{"compound": "Eu₂FeH₆", "space_group": "Fm-3m", "system": "biaxially strained by -0.5% in the (001) plane", "method": "N12", "magnetic moment per atom [μB/atom]": 1.56}
{"compound": "Cs₂PuBr₅Cl", "space_group": "Cm", "method": "TM", "magnetic moment per atom [μB/atom]": 0.44}
{"compound": "CuAgMnSbS₄", "space_group": "I-4", "method": "GGA-PBEsol", "magnetic moment per atom [μB/atom]": 0.50}
{"compound": "BaLaFeO4", "space_group": "I4mm", "method": "r²SCAN", "magnetic moment per atom [μB/atom]": 0.68}
{"compound": "FeCo₂AlC", "space_group": "P4/mmm", "system": "biaxially strained by +2% in the (100) plane", "method": "revTPSS", "magnetic moment per atom [μB/atom]": 0.30}
{"compound": "Cs₂VI₃F", "space_group": "Immm", "system": "uniaxially strained by +1% along [010]", "method": "r²SCAN", "magnetic moment per atom [μB/atom]": 0.43}
{"compound": "MnMo2Al3", "space_group": "Cmmm", "method": "r²SCAN", "remark": "not the ground state", "magnetic moment per atom [μB/atom]": 0.00}
{"compound": "BaNiO₃ (barium nickelate)", "space_group": "Pm-3m", "method": "GGA-PBEsol", "remark": "doubtful", "magnetic moment per atom [μB/atom]": 0.23}
{"compound": "FePb₂", "space_group": "P4₂/mnm", "method": "HLE17", "remark": "not the ground state", "magnetic moment per atom [μB/atom]": 0.90}
{"compound": "rhombohedral lanthanum ferrite", "space_group": "R-3c", "experiment": "LaFeO3 (orthorhombic perovskite, Pnma): saturation moment per atom = 0.0088 μB (single crystal, in a saturating field, weak ferromagnetic moment of canted antiferromagnet, bulk)", "method": "HISS", "magnetic moment per atom [μB/atom]": 1.00}
{"compound": "Zr₂VGa₃", "space_group": "R-3m", "method": "GGA-PBEsol", "magnetic moment per atom [μB/atom]": 0.06}
{"compound": "Sc₂LaCu", "space_group": "P4mm", "method": "LDA", "magnetic moment per atom [μB/atom]": 0.00}
{"compound": "Fr₂Mn₂BrCl₅", "space_group": "Amm2", "method": "SCAN+rVV10", "remark": "not the ground state", "magnetic moment per atom [μB/atom]": 1.00}
{"compound": "VFeCoSi", "space_group": "F-43m", "experiment": "VFeCoSi (alloy, Fm-3m): saturation moment per atom = 0.525 μB (film, 10 K, saturation magnetisation)", "method": "BEEF-vdW", "magnetic moment per atom [μB/atom]": 0.49}
{"compound": "Fe₃CoPd₂", "space_group": "P4/mmm", "method": "LDA+SOC", "magnetic moment per atom [μB/atom]": 1.76}
{"compound": "La₃Fe₆Si₂Ge", "space_group": "C2/m", "method": "r2SCAN+rVV10", "magnetic moment per atom [μB/atom]": 0.91}